hexagonal HfN (space group P63/mmc), fixed NbN cell
functional: optB86b-vdW
near-Fermi-level density of states (DOS, window half-width ≈ 0.2 eV): 0.300 states/eV per atom
avg. Fermi velocity vF: 5.427 10⁵ m/s

tetragonal V2Se5 (space group I4/mmm), 6 GPa
functional: WC
remark: doubtful: the average over energy may be far from the value at the Fermi level itself, and can even change the other way
near-Fermi-level density of states (DOS, window half-width ≈ 0.2 eV): 0.721 states/eV per atom

hexagonal LiPbSn (space group P63/mmc)
functional: AM05
remark: doubtful
near-Fermi-level density of states (DOS, window half-width ≈ 0.2 eV): 0.462 states/eV per atom

hexagonal SnSbF (space group P-6m2)
functional: r2SCAN+rVV10
near-Fermi-level density of states (DOS, window half-width ≈ 0.2 eV): 0.437 states/eV per atom
avg. Fermi velocity vF: 7.551 10⁵ m/s

rhombohedral LiErSe2 (space group R-3m), ε_biax = -1.2% in the (0001) plane
functional: DFT-LDA
remark: doubtful
near-Fermi-level density of states (DOS, window half-width ≈ 0.2 eV): 3.938 states/eV per atom
spin polarization ratio near the Fermi energy: -95.95 %

B2 ScCd
functional: DFT (PBEsol)
near-Fermi-level density of states (DOS, window half-width ≈ 0.2 eV): 1.054 states/eV per atom
avg. Fermi velocity vF: 3.301 10⁵ m/s
directionally averaged bare plasma frequency: 4.167 eV
mean ρ0 × λ over crystal directions: 11.23 10⁻¹⁶ Ω m²

CoFePt2Ni4 (space group Pmmm), +1.6% biaxial strain in the (001) plane
functional: DFT (PBE)
near-Fermi-level density of states (DOS, window half-width ≈ 0.2 eV): 1.191 states/eV per atom
spin polarization ratio near the Fermi energy: -66.12 %
maximum site-projected spin moment: 2.916 Bohr magnetons

AgZn (space group P4/mmm)
functional: DFT (PBE)
near-Fermi-level density of states (DOS, window half-width ≈ 0.2 eV): 0.251 states/eV per atom
avg. Fermi velocity vF: 14.33 10⁵ m/s

orthorhombic AlB2N2P (space group Imm2)
functional: PBE+D3(BJ)
near-Fermi-level density of states (DOS, window half-width ≈ 0.2 eV): 0.091 states/eV per atom

rhombohedral CuSnF6 (space group R-3), +1% [0001] uniaxial strain
functional: DFT (PBE)
near-Fermi-level density of states (DOS, window half-width ≈ 0.2 eV): 0.514 states/eV per atom
spin polarization ratio near the Fermi energy: -100 %
maximum site-projected spin moment: 0.756 Bohr magnetons

hexagonal Pt2Au2CdGe (space group P-6m2), 1.5 GPa
functional: PW91
near-Fermi-level density of states (DOS, window half-width ≈ 0.2 eV): 0.393 states/eV per atom

SiC (space group P-6m2)
functional: DFT-LDA
near-Fermi-level density of states (DOS, window half-width ≈ 0.2 eV): 0.284 states/eV per atom
avg. Fermi velocity vF: 10.75 10⁵ m/s
ΔE (vs. R3m phase): 1272 meV per atom

MoVS2Se2 (space group P-6m2)
functional: DFT (r2SCAN)
near-Fermi-level density of states (DOS, window half-width ≈ 0.2 eV): 0.272 states/eV per atom
spin polarization ratio near the Fermi energy: -45.91 %
maximum site-projected spin moment: 0.964 Bohr magnetons

cubic TaSi (space group Fm-3m)
functional: rev-vdW-DF2
near-Fermi-level density of states (DOS, window half-width ≈ 0.2 eV): 0.587 states/eV per atom
avg. Fermi velocity vF: 6.455 10⁵ m/s

monoclinic PbCdTe2 (space group Cm)
functional: r2SCAN+rVV10
remark: doubtful
near-Fermi-level density of states (DOS, window half-width ≈ 0.2 eV): 0.129 states/eV per atom

orthorhombic FeNiB2 (space group Pmn21), shear strain of +6.75% between the [001] and [010] directions
functional: WC
remark: doubtful
near-Fermi-level density of states (DOS, window half-width ≈ 0.2 eV): 0.396 states/eV per atom

monoclinic ordered Ta0.5Nb0.5N (space group C2/m)
functional: DFT (r2SCAN)
near-Fermi-level density of states (DOS, window half-width ≈ 0.2 eV): 0.316 states/eV per atom

monoclinic IrRhCo2 (space group Cm), uniaxial ε_[010] = +2%, ε⊥ = 0
functional: WC
near-Fermi-level density of states (DOS, window half-width ≈ 0.2 eV): 1.462 states/eV per atom
avg. Fermi velocity vF: 3.004 10⁵ m/s
spin polarization ratio near the Fermi energy: -7.15 %
maximum site-projected spin moment: 1.292 Bohr magnetons

Zr2Ti2NbN5 (space group C2/m), -3% biaxial strain in the (001) plane
functional: DFT-LDA
near-Fermi-level density of states (DOS, window half-width ≈ 0.2 eV): 0.378 states/eV per atom

trigonal Rh4CoAl3 (space group P3m1)
functional: DFT (PBEsol)
near-Fermi-level density of states (DOS, window half-width ≈ 0.2 eV): 0.662 states/eV per atom
spin polarization ratio near the Fermi energy: -11.37 %
maximum site-projected spin moment: 1.075 Bohr magnetons

rhombohedral Au5Pd (space group R32)
functional: DFT-LDA
near-Fermi-level density of states (DOS, window half-width ≈ 0.2 eV): 0.315 states/eV per atom

monoclinic Sn3Ge2Si (space group Cm)
functional: LAK
near-Fermi-level density of states (DOS, window half-width ≈ 0.2 eV): 0.023 states/eV per atom

trigonal CuCrTe2 (space group P-3m1)
functional: DFT (PBEsol)
near-Fermi-level density of states (DOS, window half-width ≈ 0.2 eV): 0.319 states/eV per atom
avg. Fermi velocity vF: 4.216 10⁵ m/s
spin polarization ratio near the Fermi energy: 61.69 %
maximum site-projected spin moment: 3.060 Bohr magnetons

tetragonal LaMn2Ge2 (space group I4/mmm)
functional: DFT-LDA
near-Fermi-level density of states (DOS, window half-width ≈ 0.2 eV): 0.656 states/eV per atom
spin polarization ratio near the Fermi energy: -10.76 %
maximum site-projected spin moment: 1.840 Bohr magnetons
experimental value: ordered moment = 3.13 μB (for Mn, roughly, the total of in-plane spiral and ferromagnetic components, at 28 K, by neutron diffraction, on a powder)

cubic NiAgCuAl (space group F-43m)
functional: DFT (PBE)
near-Fermi-level density of states (DOS, window half-width ≈ 0.2 eV): 0.417 states/eV per atom
avg. Fermi velocity vF: 8.259 10⁵ m/s

fluorite-type CoSi2 (space group Fm-3m), at 6 GPa
functional: DFT-LDA
near-Fermi-level density of states (DOS, window half-width ≈ 0.2 eV): 0.337 states/eV per atom
avg. Fermi velocity vF: 7.600 10⁵ m/s

monoclinic Ti2W3Cu (space group C2), 6 GPa
functional: DFT (PBEsol)
near-Fermi-level density of states (DOS, window half-width ≈ 0.2 eV): 1.023 states/eV per atom

TaMo (space group Cmmm)
functional: DFT (r2SCAN)
near-Fermi-level density of states (DOS, window half-width ≈ 0.2 eV): 0.691 states/eV per atom
avg. Fermi velocity vF: 6.817 10⁵ m/s

trigonal WMo2 (space group P-3m1), ε_biax = +2.4% in the (0001) plane
functional: AM05
near-Fermi-level density of states (DOS, window half-width ≈ 0.2 eV): 0.583 states/eV per atom
avg. Fermi velocity vF: 7.031 10⁵ m/s

AuAg (space group Pm)
functional: DFT (PBEsol)
near-Fermi-level density of states (DOS, window half-width ≈ 0.2 eV): 0.258 states/eV per atom

AuCu (space group P4/mmm), on the lattice of NiCu
functional: DFT (PBE)
near-Fermi-level density of states (DOS, window half-width ≈ 0.2 eV): 0.209 states/eV per atom
avg. Fermi velocity vF: 12.08 10⁵ m/s

orthorhombic ordered Ba0.5Ca0.5AuSi (space group Pmm2)
functional: DFT (PBEsol)
near-Fermi-level density of states (DOS, window half-width ≈ 0.2 eV): 0.587 states/eV per atom